Computed values

rigid-ion Morse (force field) gives ordered Mg$_{0.6}$Zn$_{0.4}$O (C2/m, no. 12) a Voigt–Reuss–Hill shear modulus of 105.3 GPa and a modulus of elasticity (Hill average) of 263.5 GPa.

SevenNet-0 (machine-learned potential) gives TaWCN (Pmm2, no. 25) a Voigt–Reuss–Hill shear modulus of 112.8 GPa, a modulus of elasticity (Hill average) of 299.6 GPa and a ν$_{VRH}$ of 0.328.

PET-MAD-S 1.6 (machine-learned potential) gives Al$_6$SbP$_2$As$_3$ (P31m, no. 157) a Voigt–Reuss–Hill shear modulus of 39.88 GPa, a modulus of elasticity (Hill average) of 100.2 GPa, a largest normal-mode wavenumber at the simulation cell's Brillouin-zone center of 417.2 cm-1, an E$_{mix}$ (ref. Al$_2$PAs and Al$_2$SbAs, both P3m1) of 1.856 meV per atom, a ν$_{VRH}$ of 0.256 and a theoretical Vickers hardness (H$_v$, empirical model) of 6.021 GPa.

MACE-MPA-0 (machine-learned potential) gives the titanium aluminum oxide TiAl$_3$O$_6$ (R3, no. 146) a Voigt–Reuss–Hill shear modulus of 110.8 GPa, a modulus of elasticity (Hill average) of 283.7 GPa, a largest normal-mode wavenumber at the simulation cell's Brillouin-zone center of 687.7 cm-1, an E$_{mix}$ (ref. Al$_2$O$_3$ and Ti$_2$O$_3$, both R-3c) of 66.07 meV per atom, a ν$_{VRH}$ of 0.280 and a v$_L$ (polycrystal) of 9.440 km/s.

EAM (force field) predicts that intermetallic Fe$_2$CoAu (Pmmm, no. 47) has a Voigt–Reuss–Hill shear modulus of 41.16 GPa, a modulus of elasticity (Hill average) of 112.9 GPa, a ν$_{VRH}$ of 0.372, a v$_L$ (polycrystal) of 4.117 km/s, a polycrystalline transverse sound velocity of 1.858 km/s and an elastic Debye temperature θ$_D$ of 266.7 K.

PBEsol predicts that Sr2SeS (P4/mmm) has a Voigt–Reuss–Hill shear modulus of 31.67 GPa, a modulus of elasticity (Hill average) of 78.14 GPa, an E$_{mix}$ (ref. SrSe and SrS, both Fm-3m) of 14.24 meV per atom, a ν$_{VRH}$ of 0.234, a v$_L$ (polycrystal) of 4.659 km/s and a polycrystalline transverse sound velocity of 2.746 km/s.

PET-OMat-S (machine-learned potential) gives Na (Im-3m) a Voigt–Reuss–Hill shear modulus of 2.63 GPa, a modulus of elasticity (Hill average) of 7.10 GPa, an elastic stiffness c11 of 8.94 GPa, an elastic stiffness c12 of 7.43 GPa, an elastic stiffness c44 of 5.63 GPa and a ν$_{VRH}$ of 0.351. When it is measured, the shear modulus is 2.53 GPa, the Young's modulus is 6.8 GPa (bcc, 298 K), the C11 is 7.41 GPa (300 K), the C12 is 6.3 GPa, the C44 is 4.2 GPa (300 K) and the Poisson's ratio is 0.34.

PET-MAD-S 1.6 (machine-learned potential) predicts that intermetallic CuIn$_4$ (Ccce, no. 68) has a Voigt–Reuss–Hill shear modulus of 13.81 GPa, a modulus of elasticity (Hill average) of 37.11 GPa, a ν$_{VRH}$ of 0.344, a v$_L$ (polycrystal) of 2.784 km/s, a polycrystalline transverse sound velocity of 1.358 km/s and an elastic Debye temperature θ$_D$ of 159.3 K.